Simulation summary

Formula  Space group  Case  Theory  Remark  Result  experiment
alpha-ditantalum carbide  -  at a pressure of 6 GPa  GGA-PBEsol  -  mean atomic volume 13.3 Å³/atom  Ta2C (P-3m1) at ambient pressure: volume = 13.77 Å³/atom (293 K, diffraction)
HfSiSe  P4/nmm  -  PET-OMAD-S (machine-learned potential)  without LO-TO splitting  top zone-centre optical mode 332 cm⁻¹  -
cadmium zirconate  R-3  -  GGA-PBEsol  -  elastic tensor component C$_{33}$ 173.1 GPa; elastic tensor component C$_{44}$ 34.09 GPa; Poisson's ratio (Hill) 0.361; v$_{L}$ (polycrystal) 5.764 km s⁻¹; aggregate shear-wave velocity V$_{S}$ 2.689 km s⁻¹; θ$_{D}$^el 381.6 K  -
AgCo$_{2}$Mo  P4/mmm  -  MACE-MPA-0 (machine-learned potential)  -  bulk modulus K 179 GPa  -
carborundum  P3m1  [1-100] axis strained uniaxially by -2%  GGA-PBEsol  -  mean lateral strain ε$_{lat}$ 0.301 %  -
spinel zinc aluminum selenide  -  -  PET-OMat-S+D3(BJ) (machine-learned potential)  -  mean atomic volume 21.0 Å³/atom  ZnAl2Se4 (I-4): volume = 23.58 Å³/atom (diffraction)
ZnCu$_{2}$O$_{3}$  P-3m1  -  SCAN  -  average DOS within approximately ±0.2 eV of the Fermi level 0.698 states/eV per atom  -
ZnMgSe$_{2}$  P6$_{3}$mc  -  GGA-PBEsol  -  bulk modulus K 55 GPa  -